[PET-OMat-S (machine-learned potential)] La4Ti3O12 in R-3: volume = 12.6 Å^3/atom [experiment: volume = 12.33 Å³/atom (diffraction)]
[LAK] Sr2OsBiO6 in No. 148 (remark: doubtful: the run may have ended in a false, metastable or unconverged electronic or spin state): mean density of states in a window of roughly ±0.2 eV centred on E_F = 0.841 states/eV per atom, largest local spin magnetic moment μ_spin = 0.000 μ_B
[r2SCAN meta-GGA] V5CoSi2 in No. 115: length of lattice vector a = 4.608 angstrom, c lattice constant = 4.634 angstrom, mass density = 6.241 g/cc, average nearest-neighbor distance = 2.375 angstrom
[DFT-LDA] C3H8ClNO4 in P21/c, at 2 GPa: electron effective mass m* = 1.36 m_0